DFT results

crystal & symmetry & case & expt. & theory & remark & top zone-centre optical mode [cm-1] \\
\hline
anti-La2O3-type Mg$_3$Sb$_2$ & - & - & - & r²SCAN & without LO-TO splitting & 251 \\
RuNbN$_2$ & P-3m1 & - & - & r²SCAN & without LO-TO splitting & 654 \\
cuprite Cu$_2$O & - & - & highest zone-centre phonon 605 cm⁻¹ (cuprite, single crystal, infrared reflectance with Kramers-Kronig transformation) & GGA-PBEsol & without LO-TO splitting & 654 \\
KZnSb & P-6m2 & (0001) biaxial strain, ε = +3% & - & GGA-PBEsol & without LO-TO splitting & 182 \\